DFT results

- Ga8Ge (space group C2/m), Zn substituting for Ga (next to 8 Ga and 1 Ge), 1 in 24: PBEsol cell parameter a 2.806 Å, unit cell dimension b 15.62 Å, c-axis length 7.411 Å, average distance from the dopant site to its 9 nearest neighbors 2.774 Å, volume change per atom -0.810 %
- ZrPd2O6 (space group P-31m), (11-20) surface, 5.1 Å film: HISS calculated direct band gap 2.757 eV
- NiCo2Ge2 (space group Pmma), In_Ge center (9-fold site), on 1 of 12 sublattice sites: r2SCAN+SOC N(E) within ~0.4 eV of EF 0.672 states/eV per atom
- Cr3HfTi2N6 (space group P3m1), neutral V_Ti center (site 2 of 2), relative to the pure elements, supercell of 48 atoms: PBEsol defect formation enthalpy ΔHf 3.8 eV
- ZnHgPb8Se8Te2 (space group Amm2): PET-OMAD-S (machine-learned potential) ΔEf -0.4 eV atom⁻¹
- Cd7ZnS8 (space group Imm2), neutral V_S center (next to 5 Cd and 1 Zn), relative to the pure elements, supercell of 32 atoms: r2SCAN+D4 (remark: doubtful: it includes the strain energy of another functional's geometry) defect formation enthalpy ΔHf 2.5 eV
- Nb4CrN5(001) slab (space group I4/m), 6.5 Å thick: HSE06 (remark: doubtful: it includes the strain energy of another functional's geometry) specific surface energy 1.5 J m-2
- CaMg2Pt (space group Pnma), neutral V_Ca center, relative to the pure elements, supercell of 32 atoms: HSE06 (remark: doubtful: it includes the strain energy of another functional's geometry) defect formation enthalpy ΔHf 2.1 eV
- ScRuSi (space group P-62m): r²SCAN N(E) within ~0.2 eV of EF 0.233 states/eV per atom
- YTaN2O (space group Pmc21): HSE12+SOC hole conductivity effective mass (directional harmonic mean) 0.859 mₑ, arithmetic mean of the Voigt and Reuss shear moduli 76.17 GPa, modulus of elasticity (Hill average) 201.2 GPa, maximum zone-centre vibrational frequency of the computational cell 917.0 cm-1, ν_VRH 0.321, speed of sound (longitudinal, polycrystalline) 5.976 km s⁻¹
- CaCoOS (space group Cmc21), neutral H interstitial, 32-atom cell, from the pure elements: HSE06 defect formation enthalpy ΔHf 1.0 eV
- monoclinic HfO2: r2SCAN+D3(BJ) atomic volume 11 Å³/atom; vs expt.: volume = 11.53 Å³/atom (diffraction)